{"formula": "Ni2PtPdCo2Fe2", "sg": "R3m, #160", "case": "superlattice with a 1 + 1 repeat", "xc": "PBEsol", "net magnetization [Bohr magnetons per atom]": 1.39}
{"formula": "Hf2ZrTiO8", "sg": "P-4m2", "case": "2 + 2 superlattice", "xc": "PBEsol", "me* [mₑ]": 1.14}
{"formula": "Ni4GaGeAl2", "sg": "P4/mmm, #123", "case": "superlattice with a 1 + 1 repeat", "xc": "LDA", "electronic DOS in a window of about ±0.4 eV centered on the Fermi energy [states/eV per atom]": 0.390}
{"formula": "omeiite (OsAs2)", "xc": "PBEsol", "V/N [Å³/atom]": 16.9, "experimental value": "volume = 16.82 Å³/atom (diffraction)"}
{"formula": "ScInN2", "sg": "P3m1", "case": "1 + 1 superlattice", "xc": "PBEsol", "Hill shear modulus [GPa]": 46.83, "Young's modulus E in the Hill approximation [GPa]": 126.3, "highest Γ-point phonon frequency of the simulation cell [cm⁻¹]": 560.3, "Poisson's ratio (Voigt–Reuss–Hill average)": 0.348, "polycrystalline longitudinal sound velocity [km s⁻¹]": 6.179, "aggregate shear-wave velocity VS [km s⁻¹]": 2.980}
{"formula": "PtK2S2", "sg": "Immm, #71", "xc": "LDA", "lattice constant a [angstrom]": 3.583, "b lattice parameter [angstrom]": 6.865, "c [angstrom]": 9.170, "mass density [g/cm³]": 4.968, "average nearest-neighbour interatomic distance [angstrom]": 2.673, "average distance between S and its 2 nearest neighbours [angstrom]": 2.344, "experimental value": "a = 3.59, b = 7.08, c = 9.37 Å (diffraction, on the paper's own axes)"}
{"formula": "cadmium chloride (CdCl2)", "case": "atomically thin sheet, 2L, parallel, top-layer Cl over bottom-layer Cd", "xc": "r2SCAN", "E_vac − E_VBM [eV]": 8.34}
{"formula": "InS", "case": "sheet, two layers, turned 180°, S over a hollow", "xc": "rVV10", "calculated band gap [eV]": 1.01}
{"formula": "ordered AlAs0.5P0.5", "sg": "Pmmm, #47", "case": "superlattice with a 3 + 3 repeat", "xc": "PBE", "E_f [eV/atom]": -0.27}
{"formula": "PbSnSi4Ge6", "sg": "Pmm2, #25", "case": "superlattice with a 2 + 2 repeat", "xc": "LDA", "V/N [Å³/atom]": 22.8}
{"formula": "ordered TiPtGe0.5Si0.5", "sg": "P-4m2, #115", "xc": "revTPSS", "V/N [Å³/atom]": 17.0}
{"formula": "ordered Ba0.5Sr0.5PtAs0.5P0.5", "sg": "P3m1, #156", "case": "superlattice with a 1 + 1 repeat", "xc": "PET-OMat-S (machine-learned potential)", "Hill shear modulus [GPa]": 25.91, "Young's modulus E in the Hill approximation [GPa]": 69.58, "highest Γ-point phonon frequency of the simulation cell [cm⁻¹]": 248.9}